Calculated properties

We ran HSE06 on SbAsSe3 (Pnma, no. 62) and found that its theoretical least direct gap is 0.98 eV. When In2GaAs3 (I-4m2) is calculated with r2SCAN+rVV10, the theoretical least direct gap is 0.25 eV. We ran HSE06 on Cu2SiS3 (Cmc21, no. 36) and found that its theoretical least direct gap is 2.63 eV. Experimentally, Cu2SiS3 (Cc) has a band gap of 2.56 eV (powder). We ran HSE06 on Sr2Ca(BO3)2 (C2/m, no. 12) and found that its theoretical least direct gap is 5.69 eV. When BaAl2O4 (P63, no. 173) is calculated with HSE06, the theoretical least direct gap is 5.77 eV. When Li2CdGeTe4 (I-42m) is calculated with HSE06, the theoretical least direct gap is 1.58 eV. We ran HSE06 on GaGeBr (Cmcm) and found that its theoretical least direct gap is 0.90 eV. When Cs2ZnI4 (Pnma, no. 62) is calculated with HSE06, the theoretical least direct gap is 4.34 eV and the theoretical band gap with spin-orbit coupling is 4.07 eV.